{"formula": "CsW3Cl9", "sg": "P-3", "case": "-1.6% isotropic strain within the (0001) plane", "xc": "PBEsol", "volume [Å³ per atom]": 26.6}
{"formula": "MoReSe4", "sg": "P-6m2", "case": "at 3 GPa", "xc": "r2SCAN+D3(BJ)", "lattice constant a [Å]": 3.282, "lattice constant c [Å]": 12.40, "density [g/cm³]": 8.584, "mean distance to the nearest neighbour [Å]": 2.509, "shortest distance from Mo to its first shell of neighbours [Å]": 2.518, "longest distance from Mo to its first shell of neighbours [Å]": 2.518}
{"formula": "YFeBC", "sg": "P4mm", "xc": "PBEsol", "formation energy [eV per atom]": -0.20}
{"formula": "Bi2SbS3", "sg": "P-3m1", "case": "pressurized to 1.5 GPa", "xc": "LAK", "remark": "doubtful", "density of states at the Fermi level [states/eV per atom]": 0.471}
{"formula": "β-PbF2", "expt.": "volume 18.02 Å³/atom (diffraction)", "xc": "PW91", "volume [Å³ per atom]": 17.8}
{"formula": "HfW2N3", "sg": "P2/m", "xc": "PET-OMat-S (machine-learned potential)", "shear modulus (Hill average) [GPa]": 67.93, "Young's modulus (Hill average) [GPa]": 188.4, "Poisson's ratio (Hill average)": 0.386, "longitudinal speed of sound in a polycrystal [km/s]": 4.920, "transverse speed of sound in a polycrystal [km/s]": 2.117, "elastic Debye temperature [K]": 322.8}
{"formula": "SiC3", "sg": "Imm2", "case": "uniaxially strained by +3% along [100], zero transverse strain", "xc": "PBE+D3(BJ)", "calculated band gap [eV]": 1.01}
{"formula": "ordered Ta0.5Nb0.5Al3", "sg": "C2/m", "xc": "LDA", "density of states within about 0.2 eV of the Fermi level [states/eV per atom]": 0.133}
{"formula": "wurtzite GaSb", "case": "uniaxially strained by +2.4% along [11-20], zero transverse strain", "xc": "PBE+D3", "energy relative to the unstrained cell [meV/atom]": 4.684, "uniaxial stress, positive in tension [GPa]": 2.053}
{"formula": "Ag5In4Sn", "sg": "Cm", "case": "-2% biaxial strain in the (010) plane", "xc": "r²SCAN", "density of states within about 0.2 eV of the Fermi level [states/eV per atom]": 0.327, "mean in-plane stress, positive in tension [GPa]": -1.063}
{"formula": "Ba2BiTaO6", "sg": "Amm2", "expt.": "Ba2BiTaO6 (R-3): band gap 3.2 eV (film, 40 nm, optical absorption)", "xc": "HSE06@PBE", "calculated smallest direct gap [eV]": 1.726}
{"formula": "Ta4Mo2RuCo", "sg": "R-3m", "case": "-2% isotropic strain within the (0001) plane", "xc": "PBE", "density of states within about 0.2 eV of the Fermi level [states/eV per atom]": 0.479, "spin polarisation near the Fermi level [%]": 45.81, "largest spin moment on one atom [μB]": 1.050}
{"formula": "B2 RuGa", "sg": "Pm-3m", "expt.": "formation enthalpy -70.8 kJ/mol (give or take 0.024, by direct synthesis calorimetry)", "xc": "r²SCAN", "formation energy [eV per atom]": -0.32}
{"formula": "FeCoPtNi", "sg": "Pmmm", "xc": "PW91", "lowest optical phonon at the zone centre (negative if imaginary) [cm⁻¹]": 116.5}
{"formula": "IrCoNi2Si4", "sg": "Pm", "case": "+1.2% isotropic strain within the (001) plane", "xc": "PBEsol", "volume [Å³ per atom]": 12.5}
{"formula": "TaNbP2", "sg": "Pmm2", "case": "+5.4% shear strain between [001] and [010]", "xc": "PBEsol", "density of states within about 0.2 eV of the Fermi level [states/eV per atom]": 0.192, "energy relative to the unstrained cell [meV/atom]": 29.31, "shear stress [GPa]": 11.10}
{"formula": "NbMoS2Se2", "sg": "P3m1", "xc": "GFN1-xTB (tight binding)", "density of states within about 0.2 eV of the Fermi level [states/eV per atom]": 0.779}
{"formula": "ordered HfS1.5Se0.5", "sg": "Cm", "xc": "vdW-DF-cx", "remark": "doubtful: the gap is so narrow that the bands may be inverted", "electron effective mass [electron masses]": 1.90}
{"formula": "FeCu4", "sg": "R-3m", "expt.": "Fe0.2Cu0.8 (alloy, fcc, Fm-3m): saturation moment per atom 0.61 μB (nanostructure, per Fe atom, extrapolated to 0 K, nanocrystalline metastable alloy, magnetization)", "xc": "PBE", "magnetic moment [μB per atom]": 0.51}
{"formula": "CdI2-type HfS2", "case": "uniaxially strained by +2% along [1-100], zero transverse strain", "xc": "PBE+D3(BJ)", "hole mass (harmonic mean over directions) [m_e]": 0.682, "energy relative to the unstrained cell [meV/atom]": 3.763, "uniaxial stress, positive in tension [GPa]": 2.756}
{"formula": "NiSi", "sg": "Pmmn", "expt.": "NiSi (Pnma): highest zone-centre phonon 398 cm⁻¹ (film, Raman scattering at room temperature)", "xc": "PET-OMat-S (machine-learned potential)", "remark": "without LO-TO splitting", "highest zone-center phonon [cm⁻¹]": 412}
{"formula": "Mg2CdSnO4", "sg": "P4mm", "xc": "LDA", "calculated band gap [eV]": 0.26}
{"formula": "Ge2SbAlSe5", "sg": "P3m1", "xc": "rSCAN", "calculated band gap [eV]": 0.34}
{"formula": "GeSi3C4", "sg": "P3m1", "xc": "PBEsol", "volume [Å³ per atom]": 10.8}